Simulation summary

- AuBr<sub>2</sub>Cu (P3m1, #156): DFT (PBE) (remark: without LO-TO splitting) maximum zone-center phonon frequency (no LO-TO splitting) 178 cm-1
- Al<sub>2</sub>KNaTe<sub>4</sub> (I422, #97), -3% uniaxial strain along [001]: DFT (PBEsol) (remark: without LO-TO splitting) maximum zone-center phonon frequency (no LO-TO splitting) 343 cm-1
- CdPbSeTe (R3m, #160), -1.6% uniaxial strain along [0001]: DFT-LDA (remark: without LO-TO splitting) maximum zone-center phonon frequency (no LO-TO splitting) 135 cm-1
- BeCu<sub>2</sub> (Fd-3m, #227): DFT (PBEsol) (remark: without LO-TO splitting) maximum zone-center phonon frequency (no LO-TO splitting) 439 cm-1
- LiN<sub>3</sub>Si<sub>2</sub> (Cmc2<sub>1</sub>, #36): DFT (PBEsol) (remark: without LO-TO splitting) maximum zone-center phonon frequency (no LO-TO splitting) 1060 cm-1
- Lu<sub>2</sub>MgTa (Fm-3m, #225): MACE-MPA-0 (machine-learned potential) (remark: without LO-TO splitting) maximum zone-center phonon frequency (no LO-TO splitting) 159 cm-1
- AsCu<sub>2</sub>F (P-4m2, #115): DFT (PBE) (remark: without LO-TO splitting) maximum zone-center phonon frequency (no LO-TO splitting) 267 cm-1
- orthorhombic silicon diselenide (Ibam, #72), +1.5% biaxial strain in the (100) plane: DFT-LDA (remark: doubtful: it relaxed to a cell whose proportions differ from the given one's by over 8%; without LO-TO splitting) maximum zone-center phonon frequency (no LO-TO splitting) 500 cm-1; vs measured: unstrained SiSe2 (bulk chain structure of edge-sharing tetrahedra, Ibam): highest zone-centre phonon 515 cm⁻¹ (Raman)
- BaSbSr (Imm2, #44): MACE-MPA-0 (machine-learned potential) (remark: without LO-TO splitting) maximum zone-center phonon frequency (no LO-TO splitting) 109 cm-1
- yttrium trialuminide (YAl<sub>3</sub>) (Fm-3m, #225): SevenNet-0 (machine-learned potential) (remark: without LO-TO splitting) maximum zone-center phonon frequency (no LO-TO splitting) 267 cm-1
- 2H-silicon, +1.6% uniaxial strain along [0001]: modified Tersoff (force field) (remark: without LO-TO splitting) maximum zone-center phonon frequency (no LO-TO splitting) 613 cm-1; vs measured: unstrained Si (4-layer polytype, P63/mmc): highest zone-centre phonon 516 cm⁻¹ (powder, Raman at room temperature)
- AlAs<sub>3</sub>GaIn (Imm2, #44): PET-OMAD-S (machine-learned potential) (remark: without LO-TO splitting) maximum zone-center phonon frequency (no LO-TO splitting) 353 cm-1
- N<sub>4</sub>Nb<sub>3</sub>Ti (P-6m2, #187): PET-OMat-S (machine-learned potential) (remark: without LO-TO splitting) maximum zone-center phonon frequency (no LO-TO splitting) 642 cm-1
- Ge5Si (Imm2), +0.5% biaxial strain in the (001) plane: DFT (PBEsol) (remark: without LO-TO splitting) maximum zone-center phonon frequency (no LO-TO splitting) 385 cm-1
- CdZnS2 (P3m1), -4.5% biaxial strain in the (0001) plane, other dimensions held: r2SCAN meta-GGA (remark: without LO-TO splitting) maximum zone-center phonon frequency (no LO-TO splitting) 384 cm-1
- hexagonal cadmium telluride, at 1.5 GPa: Stillinger-Weber (force field) (remark: without LO-TO splitting) maximum zone-center phonon frequency (no LO-TO splitting) 210 cm-1; vs measured: CdTe (F-43m) at ambient pressure: highest zone-centre phonon 141 cm⁻¹ (Raman scattering)
- CdPbSSe (P3m1, #156): DFT (PBE) (remark: without LO-TO splitting) maximum zone-center phonon frequency (no LO-TO splitting) 251 cm-1
- BrClCu, free-standing 2D crystal: DFT (PBEsol) (remark: without LO-TO splitting) maximum zone-center phonon frequency (no LO-TO splitting) 308 cm-1
- IGZO (InGaZnO<sub>4</sub>) (R3m, #160), -2.4% biaxial strain in the (0001) plane: SevenNet-l3i5 (machine-learned potential) (remark: without LO-TO splitting) maximum zone-center phonon frequency (no LO-TO splitting) 604 cm-1
- zinc blende ZnS (F-43m, #216), -1.2% biaxial strain in the (001) plane: DFT-LDA (remark: without LO-TO splitting) maximum zone-center phonon frequency (no LO-TO splitting) 303 cm-1; vs measured: unstrained ZnS (F-43m): highest zone-centre phonon 276.9 cm⁻¹ (inelastic neutron scattering at room temperature)
- Sn3Sb (Pmmm): DFT (PBEsol) (remark: without LO-TO splitting) maximum zone-center phonon frequency (no LO-TO splitting) 133 cm-1
- AsBa<sub>2</sub>Li<sub>2</sub>P (Pmm2, #25): PET-MAD-S 1.6 (machine-learned potential) (remark: without LO-TO splitting) maximum zone-center phonon frequency (no LO-TO splitting) 362 cm-1
- SnSi5 (P3m1): GFN1-xTB (tight binding) (remark: without LO-TO splitting) maximum zone-center phonon frequency (no LO-TO splitting) 466 cm-1
- calcium metaantimonate (CaSb<sub>2</sub>O<sub>6</sub>) (P-31m, #162), on the lattice of PbSb2O6: DFT (PBE) (remark: without LO-TO splitting) maximum zone-center phonon frequency (no LO-TO splitting) 594 cm-1